{"compound": "HfTiSi₄ (hafnium titanium silicide)", "space_group": "F222", "system": "(110) surface plane, 8.4 Å slab", "method": "optB88-vdW", "calculated energy band gap [eV]": 0.00}
{"compound": "orthorhombic CaMnO₃(100)", "system": "10.7 Å slab", "method": "LDA", "remark": "not the ground state", "calculated energy band gap [eV]": 0.24, "experiment": "bulk CaMnO3 (Pnma): band gap = 1.55 eV (onset of optical conductivity)"}